First-principles data

r2SCAN meta-GGA run on cubic PbTiO3 [Pm-3m, #221] finished: formation energy = -2.52 eV atom⁻¹; vs lab value: PbTiO3 (macedonite, P4mm): formation enthalpy = -1198.7 kJ/mol, or -2.4847 eV/atom (298.15 K)
revPBE+D3(BJ) run on Cs2O6IBr [Cm], -1% biaxial strain in the (001) plane finished: V/N = 20.3 Å³ per atom
DFT (PBE) run on In4GaN5 [R-3m] finished: V/N = 12.4 Å³ per atom
DFT-LDA run on YScInN3 [I4mm, #107] finished: computed Eg = 0.60 eV
revPBE run on scheelite-type ZrGeO4 finished: CBM effective mass = 0.77 m0
PBE+D3(BJ) run on wurtzite CuI [P6_3mc, #186] finished: compression modulus = 46 GPa; vs lab value: CuI (F-43m): bulk modulus = 35.5 GPa
DFT (PBE) run on CsRbZrI6 [F-43m] (remark: doubtful) finished: CBM effective mass = 1.25 m0
HSE06 hybrid DFT run on Gd3La3Ga2O10 [Fmm2] finished: magnetic moment per atom = 1.17 Bohr magnetons per atom
MACE-MPA-0 (machine-learned potential) run on SrAl2ZrO6 [P4/mmm] finished: elastic tensor component C44 = 134.1 GPa, Poisson's ratio from the Hill-averaged bulk and shear moduli = 0.222, speed of sound (longitudinal, polycrystalline) = 8.106 km/s, shear sound speed (polycrystalline) = 4.848 km/s, Debye temperature from elastic wave velocities = 733.7 K
HSEsol run on Y3AlN4 [P3m1, #156], using the In3AlN4 cell parameters finished: computed lowest direct bandgap = 3.835 eV
DFT-LDA run on Ge5Si [P-3m1, #164], (0001) plane strained biaxially by -1% (remark: doubtful: differences from other cells or methods may come from unequal k-meshes, smearings or other settings; without LO-TO splitting) finished: maximum zone-center phonon frequency (no LO-TO splitting) = 408 1/cm
MACE-MPA-0 (machine-learned potential) run on B2 NiAl (remark: without LO-TO splitting) finished: maximum zone-center phonon frequency (no LO-TO splitting) = 275 1/cm
rigid-ion Morse (force field) run on MgZn5O6 [R3, #146] finished: V/N = 11.7 Å³ per atom
DFT-LDA run on wurtzite GaAs [P63mc] finished: V/N = 22.2 Å³ per atom; vs lab value: GaAs (F-43m): volume = 22.59 Å³/atom (diffraction)
DFT (PBEsol) run on Ti3AlGe [Pm-3m, #221] finished: V/N = 19.8 Å³ per atom
DFT-LDA run on MoSeTe, freestanding sheet finished: lowest Γ-point phonon frequency excluding acoustic modes (imaginary reported as negative) = 137.5 1/cm
DFT (PBE) run on AlN [P6_3/mmc, #194] finished: computed Eg = 1.85 eV; vs lab value: AlN (phase not stated): band gap = 6.2 eV (298 K, second group's measurement, ±0.1 eV, optical absorption)
PBE+D3(BJ) run on Pd3Bi2AlI2 [I-4m2, #119], P = 4.5 GPa finished: volume change = -7.105 %
DFT (PBE) run on GaS, sheet, +3% biaxial strain in its plane finished: computed Eg = 1.73 eV
DFT (PBEsol) run on Y3Au3Sb4 [I-43d, #220], (001) plane strained biaxially by +1.2% finished: V/N = 23.8 Å³ per atom; vs lab value: unstrained Y3Au3Sb4 (I-43d): volume = 23.66 Å³/atom (diffraction)
revPBE run on Na2SiO3 [Cmc2_1, #36], under biaxial strain of +2.4% in the (010) plane, other dimensions fixed finished: CBM effective mass = 0.48 m0
DFT-LDA run on GaAlNAs [P3m1, #156] finished: DOS near EF (about ±0.2 eV) = 0.081 states/eV per atom
DFT (PBEsol) run on CuAu-I ordered GaInAs2 [P-4m2], +0.5% biaxial strain in the (001) plane (remark: without LO-TO splitting) finished: maximum zone-center phonon frequency (no LO-TO splitting) = 234 1/cm
HSE06@PBE run on cubic BAs [F-43m] finished: computed Eg = 1.86 eV; vs lab value: band gap = 1.82 eV (zincblende)
rev-vdW-DF2 run on WSbI [P-6m2], at 4.5 GPa finished: DOS near EF (about ±0.2 eV) = 0.863 states/eV per atom
DFT (PBE) run on GaP [P63mc], on the lattice of GaAs finished: mh* (harmonic average over directions) = 0.128 m0; vs lab value: unstrained GaP (sphalerite, F-43m): hole mass = 0.67 m_e
DFT (PBEsol) run on low cristobalite (SiO2), -2% uniaxial deformation along [001] (remark: without LO-TO splitting) finished: maximum zone-center phonon frequency (no LO-TO splitting) = 1174 1/cm; vs lab value: unstrained SiO2 (P41212): highest zone-centre phonon = 1196 cm⁻¹ (powder, infrared spectroscopy)
PET-OMAD-S (machine-learned potential) run on Au2CuSn3 [Cmc2_1, #36] finished: compression modulus = 83 GPa
Stillinger-Weber (force field) run on HgCdS2 [P3m1, #156] finished: elastic tensor component C44 = 29.37 GPa, Poisson's ratio from the Hill-averaged bulk and shear moduli = 0.286, speed of sound (longitudinal, polycrystalline) = 4.149 km/s, shear sound speed (polycrystalline) = 2.273 km/s, Debye temperature from elastic wave velocities = 258.1 K
DFT-LDA run on LiAg2H6 [P321, #150], (10-10) plane strained biaxially by -3% finished: V/N = 8.2 Å³ per atom
MACE-MPA-0 (machine-learned potential) run on Ba2Sn2O5Te [I422], at 2 GPa finished: V/N = 18.4 Å³ per atom
MACE-MPA-0+D3(BJ) (machine-learned potential) run on Mg2SSe [P-4m2, #115], (001) plane strained biaxially by +2% finished: V/N = 24.6 Å³ per atom